Computed values

unsupported GaN(110) film (NaCl structure, Fm-3m, 10 cation layers), clean surface; one-shot HSE06 on r²SCAN+rVV10 orbitals and geometries (remark: not checked against measurements; it may have no barrier to the lower form; only metastable); surface energy (mean of both faces) 2.07 J/m²; energy relative to the bulk wurtzite (P63mc) phase 1297.2 meV per cation
free-standing (01-11) film of 6 cation layers cut from hexagonal (P-3m1) La2O3, 3.9 × 3.9 × 6.1 Å cell setting, 2×1 lateral supercell, uptake of 5 H₂O per 55 Å² of each surface; r²SCAN on r²SCAN+rVV10 geometries (remark: the same calculation in r2SCAN+rVV10 missed its lab check); surface energy (mean of both faces, relative to the crystal and free H2O at 0 K) -0.79 J/m²; energy change from the bare film (per H2O taken up, negative if favorable) -1.055 eV
a free-standing (101) film of 5 cation layers cut from tetragonal (P42/nmc) Hf0.5Zr0.5O2, indexed on a 3.6 × 3.6 × 5.2 Å cell, Hf and Zr in alternate planes, with 2 × (O replaced by 2 F) on each face per 45 Å² cell; LDA on r²SCAN+rVV10 geometries (remark: not checked against measurements); surface energy (mean of both faces, relative to the crystal and free HF and H2O at 0 K) -0.12 J/m²; energy relative to the bulk monoclinic (P21/c) phase and free HF and H2O at 0 K 50.2 meV per cation; energy of the crystal that it was cut from relative to the bulk monoclinic (P21/c) phase 84.7 meV per cation; energy change from the bare film (per O replaced by 2 F, taking up HF and giving off H2O, negative if favorable) -2.204 eV; magnitude of the difference between its faces' vacuum levels 0.05 eV
a free-standing (011) film of 4 cation layers cut from polar orthorhombic (Pca21) ZrO2, polar axis c, with 3 H2O taken up on each face and 1 × (H⁺ taken off on the positive face and H⁺ added on the negative face) per 38 Å² cell; r²SCAN on r²SCAN+rVV10 geometries (remark: not checked against measurements); surface energy (mean of both faces, relative to the crystal and free H2O at 0 K) -0.16 J/m²; energy relative to the bulk monoclinic (P21/c) phase and free H2O at 0 K -46.9 meV per cation; energy of the crystal that it was cut from relative to the bulk monoclinic (P21/c) phase 50.0 meV per cation
(111) orthorhombic Ni₂Si surface (space group Pnma), outer planes as cut: Ni/Si/Si/Ni2 at depths of 0.0/0.6/0.8/1.0 Å, axes: 5.0 × 3.7 × 7.0 Å; r²SCAN+rVV10//rev-vdW-DF2 (remark: not checked against measurements); surface energy (at mid-range chemical potentials) 2.41 J/m²
a free-standing (100) film of 2 cation layers cut from monoclinic (P21/c) HfO2, bare; r²SCAN+rVV10 (remark: not checked against measurements); surface energy (mean of both faces) 2.05 J/m²; energy relative to the bulk monoclinic (P21/c) phase 1737.6 meV per cation; magnitude of the difference between its faces' vacuum levels 0.00 eV
a free-standing (110) film of 4 cation layers cut from anatase (I41/amd) TiO2, bare; LDA on r²SCAN+rVV10 geometries (remark: not checked against measurements); surface energy (mean of both faces) 1.26 J/m²; magnitude of the difference between its faces' vacuum levels 0.00 eV
free-standing α-Al₂O₃(112̄0) slab (corundum, R3̄c) with 6 cation layers, clean slab, indexed to a 4.8 × 4.8 × 13.0 Å bulk cell; one-shot HSE06 on r²SCAN+rVV10 orbitals and geometries (remark: not checked against measurements); surface energy (mean of both faces) 2.13 J/m²; energy relative to the bulk α (corundum, R-3c) phase 393.2 meV per cation
free-standing wurtzite (P6_3mc) AlN(0001) slab with 2 cation layers, 2×2 supercell, 3 F⁻ adsorbed on the positive surface and as many H⁺ on the negative surface per 33 Å² cell; PBEsol on r²SCAN+rVV10 geometries (remark: not checked against measurements); surface energy (mean of both faces, relative to the crystal and free HF at 0 K) -0.07 J/m²; energy relative to the bulk wurtzite (P63mc) phase and free HF at 0 K -36.2 meV per cation
(102) orthorhombic Rh₂Si surface (space group Pnma), outer planes as cut: Rh/Rh/Rh/Rh at depths of 0.0/0.1/0.3/0.7 Å, axes: 5.5 × 3.9 × 7.4 Å; RPBE//rev-vdW-DF2 (remark: not checked against measurements); surface energy (at mid-range chemical potentials) 1.98 J/m²
PtSi (space group Pnma), (111) surface, outer planes as cut: Si/Pt/Si/Si at depths of 0.0/0.3/0.4/0.5 Å, axes: 5.7 × 3.6 × 6.0 Å; optB88-vdW//rev-vdW-DF2 (remark: not checked against measurements); surface energy (at mid-range chemical potentials) 1.31 J/m²
(100) tetragonal Al₂Cu surface (space group I4/mcm), outer planes as cut: Al2/Al2/Cu2/Al2 at depths of 0.0/1.1/2.1/3.0 Å, axes: 6.0 × 6.0 × 4.9 Å; optB88-vdW//rev-vdW-DF2 (remark: not checked against measurements); surface energy (at mid-range chemical potentials) 1.15 J/m²
(111) orthorhombic HfSi surface (space group Pnma), outer planes as cut: Hf/Si/Hf/Hf at depths of 0.0/0.1/0.4/0.7 Å, axes: 6.9 × 3.8 × 5.2 Å; optB88-vdW//rev-vdW-DF2 (remark: not checked against measurements); surface energy (at mid-range chemical potentials) 2.25 J/m²
(111) cubic CoSi₂ surface (space group Fm3̄m), outer planes as cut: Si/Si/Co/Si at depths of 0.0/1.5/2.3/3.1 Å; rev-vdW-DF2 (remark: not checked against measurements); surface energy (at mid-range chemical potentials) 2.00 J/m²; surface energy (Si-poor limit) 2.11 J/m²; surface energy (Si-rich limit) 1.89 J/m²
(311) cubic Mo surface (space group Im3̄m), off-cut from (211), not reconstructed; DFT (PBEsol) (remark: not checked against measurements); surface energy 3.45 J/m²; vs experimental value: Mo (Im-3m): mean surface energy = 3 J/m²
free-standing wurtzite (P6_3mc) ZnO(112̄0) slab with 11 cation layers, clean surface; one-shot HSE06 on r²SCAN+rVV10 orbitals and geometries (remark: not checked against measurements); surface energy (mean of both faces) 1.04 J/m²; energy relative to the bulk wurtzite (P63mc) phase 171.7 meV per cation
ScSi (space group Cmcm), (201) surface, axes: 4.0 × 9.9 × 3.7 Å; RPBE//rev-vdW-DF2 (remark: not checked against measurements); surface energy 1.45 J/m²
(775) cubic Ir surface (space group Fm3̄m), off-cut from (111), not reconstructed; r²SCAN+rVV10 on rescaled PBEsol geometries (remark: not checked against measurements); surface energy 3.10 J/m²
unsupported MgO(110) film (NaCl structure, Fm-3m, 10 cation layers), 2 by 2 cell, each surface having taken up 1 NH₃ for every 50 Å²; one-shot HSE06 on r²SCAN+rVV10 orbitals and geometries (remark: not checked against measurements); surface energy (mean of both faces, relative to the crystal and free NH3 at 0 K) 1.82 J/m²; energy relative to the bulk rock salt (Fm-3m) phase and free NH3 at 0 K 281.8 meV per cation; energy change from the bare film (per NH3 taken up, negative if favorable) -1.823 eV
(001) orthorhombic IrSi surface (space group Pnma), outer planes as cut: Si/Ir/Ir/Si at depths of 0.0/0.9/1.4/2.3 Å, axes: 5.6 × 3.3 × 6.3 Å; r²SCAN+rVV10//rev-vdW-DF2 (remark: not checked against measurements); surface energy 2.65 J/m²
free-standing α-Ga₂O₃(0001) slab (corundum, R3̄c) with 10 cation layers, clean slab, indexed to a 5.0 × 5.0 × 13.4 Å bulk cell; r²SCAN on r²SCAN+rVV10 geometries (remark: not checked against measurements); surface energy (mean of both faces) 1.26 J/m²; energy relative to the bulk β (C2/m) phase 198.3 meV per cation; energy of the crystal that it was cut from relative to the bulk β (C2/m) phase 28.6 meV per cation; magnitude of the difference between its faces' vacuum levels 0.00 eV
cubic W (space group Im3̄m), crystal surface cut parallel to the (3 3 2̄) plane, off-cut from (110), not reconstructed; r²SCAN+rVV10 on rescaled PBEsol geometries (remark: not checked against measurements); surface energy 4.23 J/m²
6-cation-layer rutile (P42/mnm) SnO₂(101) slab in vacuum, HF adsorbed on both faces, 1 per 27 Å² on each; PBEsol on r²SCAN+rVV10 geometries (remark: not checked against measurements); surface energy (mean of both faces, relative to the crystal and free HF at 0 K) 0.37 J/m²; energy relative to the bulk rutile (P42/mnm) phase and free HF at 0 K 105.2 meV per cation; energy change from the bare film (per HF taken up, negative if favorable) -2.010 eV